First-principles data

HSE06 predicts that InGa3Al2As2Sb4 in No. 1 (P1 order with 43% unlike pairs) has a V/N of 27.7 Å3/atom.
PBEsol gives Y2Nb2SiO9 in C2/m a V/N of 12.0 Å3/atom.
PBEsol gives Sc2C in P-3m1 a V/N of 17.6 Å3/atom.
r2SCAN predicts that VPt7 in No. 225 (at 8 GPa) has a V/N of 14.7 Å3/atom.
r2SCAN gives Nb2Ni2Zn3 in C2/m (-2% uniaxial strain along [010]) a V/N of 14.0 Å3/atom.
PBEsol gives V15Co in Cmmm a V/N of 12.7 Å3/atom.
PET-OMat-S (machine-learned potential) gives lithium disulfide (LiS) in No. 194 (+3% biaxial strain in the (0001) plane) a V/N of 17.3 Å3/atom.
PET-MAD-S 1.6 (machine-learned potential) gives Cs2TaOBr5 in No. 107 (at 6 GPa) a V/N of 26.9 Å3/atom.
SCAN predicts that Fr2KAlCl6 in No. 225 has a V/N of 30.2 Å3/atom.
PBEsol gives InGa5B2P8 in No. 160 (+1.6% uniaxial strain along [0001]) a V/N of 18.7 Å3/atom.
r2SCAN predicts that SrCF in No. 12 (-1.5% biaxial strain in the (001) plane) has a V/N of 17.4 Å3/atom.
PBEsol gives Y3LuTe2SeS in No. 6 a V/N of 24.4 Å3/atom.
MACE-MPA-0 (machine-learned potential) predicts that FeSnPb in Ima2 has a V/N of 20.9 Å3/atom.
N12 predicts that Si4GeSn3 in P3m1 (+0.8% biaxial strain in the (0001) plane) has a V/N of 25.4 Å3/atom.
r2SCAN gives CrCu2 in No. 139 (remark: not the ground state; doubtful) a V/N of 11.4 Å3/atom.
PBEsol gives HfZr3Zn8 in P3m1 a V/N of 16.0 Å3/atom.
r2SCAN gives NiPt2Cu3 in No. 47 a V/N of 12.7 Å3/atom.
MACE-MPA-0 (machine-learned potential) predicts that CaIn2Bi2 in P63/mmc has a V/N of 35.4 Å3/atom.
PBEsol gives CdIn2SnAs3P in No. 8 (Cm order with 67% unlike pairs) a V/N of 27.4 Å3/atom.
r2SCAN predicts that Sr2YO3 in No. 164 (P3m1 order with 17% unlike pairs) has a V/N of 15.8 Å3/atom.
PBEsol predicts that BaBiSe2F in No. 129 has a V/N of 26.4 Å3/atom.
SevenNet-0 (machine-learned potential) gives ScGaAl2N4 in No. 12 a V/N of 9.5 Å3/atom.
r2SCAN gives IrCo2GeSi2 in Amm2 (remark: doubtful) a V/N of 12.2 Å3/atom.
PBEsol predicts that Ca2CPNIBr in Pm has a V/N of 25.9 Å3/atom.
r2SCAN+D3(BJ)-ATM gives C10H8N2S in P-1 (at 1.5 GPa) a V/N of 9.2 Å3/atom. Experiment gives C10H8N2S (P-1) at ambient pressure a volume of 10.49 Å³/atom (120 K, diffraction).
r2SCAN+D3(BJ) predicts that SbSeBr in P3m1 has a V/N of 29.8 Å3/atom.
r2SCAN predicts that HfNb2Ta6C6 in No. 71 has a V/N of 13.2 Å3/atom.
r2SCAN gives Ag2HfSSe2 in No. 12 a V/N of 23.3 Å3/atom.
r2SCAN+D3(BJ) gives trifluorosilane (SiHF3) in No. 173 (at 2 GPa) a V/N of 12.3 Å3/atom.
PET-OMat-S (machine-learned potential) gives Zn4STe3 in No. 156 a V/N of 27.2 Å3/atom.
optB88-vdW gives TiNbGe2Si2 in No. 5 (-2.4% uniaxial strain along [010]) a V/N of 15.5 Å3/atom.
SCAN+rVV10 gives C7H8Se in No. 4 a V/N of 10.3 Å3/atom.